First-principles data

rubidium hexafluoronickelate(IV) (Fm-3m), (001) in-plane biaxial strain of +3%, no out-of-plane cell relaxation / HSE06 hybrid DFT / calculated VBM–CBM gap: 4.39 eV
KSbS2 (R-3m) / DFT (PBE) / calculated VBM–CBM gap: 0.96 eV [lab value: KSbS2 (C2/c): band gap 1.67 eV (polycrystal, 300 K, database entry flagged as not calculated)]
ordered Ge0.25Si0.75O2 (C2/m) / GW (G0W0 from PBE) / calculated VBM–CBM gap: 6.75 eV
ZnHgCd4Se6 (Cm), under 4 GPa pressure / DFT (PBE) / calculated VBM–CBM gap: 0.38 eV
SnHfSeS3, atomically thin sheet, +1% uniaxial strain along the shortest lattice vector / DFT (PBEsol) / calculated VBM–CBM gap: 0.00 eV
ordered Ta0.375Nb0.625 (Pmmm) / DFT (PBEsol) / calculated VBM–CBM gap: 0.00 eV
ordered HgS0.5Te0.5 (P4/mmm), using the Eu2STe cell parameters / HSE06 hybrid DFT / calculated VBM–CBM gap: 0.00 eV
PdPt3GeSi3 (Pm) / r2SCAN meta-GGA / calculated VBM–CBM gap: 0.00 eV
MnBr2, sheet / DFT-LDA (remark: not the ground state) / calculated VBM–CBM gap: 0.93 eV
zinc-blende gallium phosphide / GLLB-SC / calculated VBM–CBM gap: 2.53 eV [lab value: band gap 2.26 eV (cubic, 300 K)]
NiPtFe (P3m1), +1% (0001) biaxial strain / optB86b-vdW / calculated VBM–CBM gap: 0.00 eV
HgZnS2 (P2), +2.4% uniaxial strain along [001] / DFT (PBEsol) / calculated VBM–CBM gap: 0.29 eV
PtRu11 (Pmm2), -0.75% uniaxial strain parallel to [100] / DFT (PBE) / calculated VBM–CBM gap: 0.00 eV
ordered Ge0.5Si0.5O2 (Cmmm), -0.5% (100) biaxial strain / HSE06@PBE / calculated VBM–CBM gap: 4.78 eV
Zn2MgO3 (I-4m2), -0.5% (100) biaxial strain / HSE06@PBE / calculated VBM–CBM gap: 3.25 eV [lab value: Zn2MgO3 (alloy, P63mc): band gap 3.99 eV (film, optical transmission)]
Pt2PdSe3 (Cmc2_1) / DFT (PBEsol) / calculated VBM–CBM gap: 0.00 eV
YB6 (Pm-3m), +1.5% biaxial strain in the (111) plane / DFT (PBEsol) / calculated VBM–CBM gap: 0.00 eV
PbSiS4 (I-4) / DFT-LDA / calculated VBM–CBM gap: 0.78 eV
In2TeS (Fmmm), +1.6% uniaxial strain along [001], other dimensions held / PBE0 / calculated VBM–CBM gap: 1.00 eV
Ga4B2N3P3 (P3m1), at 6 GPa / DFT (PBEsol) / calculated VBM–CBM gap: 0.00 eV
monoclinic AlNbO4 (C2/m), +3% biaxial strain in the (100) plane / optB86b-vdW / calculated VBM–CBM gap: 3.38 eV
MoW2TiS8 (P3m1), +1.5% uniaxial strain parallel to [11-20] / optB88-vdW / calculated VBM–CBM gap: 0.00 eV
Tl6SeO6 (R-3) / HSE06@PBE / calculated VBM–CBM gap: 2.34 eV
CaPbO2 (P-6m2) / HSE06@PBE / calculated VBM–CBM gap: 2.45 eV